First-principles data

At the r²SCAN+rVV10 level, Cu2Se (P21/c) (no spin) shows a formation energy of -0.1 eV per atom. When Cu2Se (P21/c) is measured, the formation enthalpy is -59.31 kJ/mol (powder, 298.15 K, calorimetry).